DFT results

When tin lead silicide (Sn2PbSi) [R3m] is calculated with r2SCAN meta-GGA, the V/N is 32.7 Å^3/atom.
When CN2Ta3 [Cm] is calculated with DFT (PBEsol), the V/N is 10.8 Å^3/atom.
When magnesium gallium tin nitride (MgGa2SnN4) [Pm] is calculated with MACE-MPA-0 (machine-learned potential), the V/N is 13.1 Å^3/atom.
In the lab, AgCl (Fm-3m) shows a volume of 21.33 Å³/atom (diffraction). We ran PET-OMAD-S+D3(BJ) (machine-learned potential) on B1 AgCl and found that its V/N is 19.3 Å^3/atom.
When CoAgAl2 [P4mm] is calculated with DFT (PBEsol), the V/N is 14.1 Å^3/atom.
Experimentally, CrSi (P213) has a volume of 12.33 Å³/atom (diffraction). When chromium silicide (CrSi) [P213] is calculated with DFT (PBEsol), the V/N is 11.8 Å^3/atom.
When GeSSe [P3m1] is calculated with PBE+D3(BJ), the V/N is 20.6 Å^3/atom.
We ran DFT (PBEsol) on TaNb2Ru9 [P-3m1] and found that its V/N is 14.3 Å^3/atom.
When Al2GaAs3 [Imm2] is calculated with DFT (PBE), the V/N is 23.7 Å^3/atom.
We ran DFT (PBEsol) on platinum palladium silicide (PtPdSi) [P-62m] and found that its V/N is 14.2 Å^3/atom.
When yttrium scandium indium nitride (YScInN3) [Amm2] is calculated with DFT (PBE), the V/N is 15.3 Å^3/atom.
We ran DFT-LDA on ordered In0.25Ga0.5Al0.25Sb0.25As0.75 [Cm] and found that its V/N is 24.8 Å^3/atom.
When ordered AlP0.25Sb0.75 [Pmm2] is calculated with PBE+D3(BJ), the V/N is 26.7 Å^3/atom.
When LiAg2 intermetallic [P2/m] is calculated with DFT (PBEsol), the V/N is 15.8 Å^3/atom.
When Hg2S2TeZn [Imm2] is calculated with DFT (PBE), the V/N is 27.5 Å^3/atom.
When MgHgSe2 [R3m] is calculated with DFT (PBE), the V/N is 28.8 Å^3/atom.
We ran DFT-LDA on V4MoWO16 [C2] and found that its V/N is 12.3 Å^3/atom.
When copper indium tin oxide (CuInSnO4) [Imma] is calculated with DFT (PBEsol), the V/N is 12.7 Å^3/atom.
When ordered Sn0.25Ge0.75S1.5Se0.5 [R-3m] is calculated with DFT (PBE), the V/N is 22.4 Å^3/atom.
We ran DFT (PBE) on SeSnTeZn [R3m] and found that its V/N is 28.6 Å^3/atom.
We ran DFT (PBEsol) on K8Sn3SiO12 [Pm] and found that its V/N is 16.6 Å^3/atom.
We ran EAM (force field) on CoPd [R-3m] and found that its V/N is 13.2 Å^3/atom.
We ran DFT (PBEsol) on zirconium cobalt bismuth antimonide (Zr4Co4Bi3Sb) [P-43m] and found that its V/N is 19.0 Å^3/atom.
Experimentally, AlN (P63mc) has a volume of 10.43 Å³/atom (diffraction). When AlN [F-43m] is calculated with revTPSS, the V/N is 10.5 Å^3/atom.
We ran MACE-MPA-0 (machine-learned potential) on Al3NP2 [Pm] and found that its V/N is 16.6 Å^3/atom.
When AsCoP [P21] is calculated with DFT (PBE), the V/N is 14.5 Å^3/atom.
We ran DFT (PBE) on aluminum gallium sulfide (AlGaS3) [R3c] and found that its V/N is 18.1 Å^3/atom.
We ran DFT (PBEsol) on ordered Mg0.25Cd0.75Te [R3m] and found that its V/N is 34.0 Å^3/atom.
When Bi3SbSeTe5 [P1] is calculated with PET-OMat-S+D3(BJ) (machine-learned potential), the V/N is 32.7 Å^3/atom.
When Cu5Al intermetallic [P2/m] is calculated with MACE-MPA-0 (machine-learned potential), the V/N is 12.4 Å^3/atom.
When VMnB8 [P2/m] is calculated with MACE-MPA-0 (machine-learned potential), the V/N is 7.6 Å^3/atom.
Measurements on B2Y (P6/mmm) find a volume of 11.98 Å³/atom (diffraction). When AlB2-type B2Y [P6/mmm] is calculated with r2SCAN meta-GGA, the V/N is 12.1 Å^3/atom.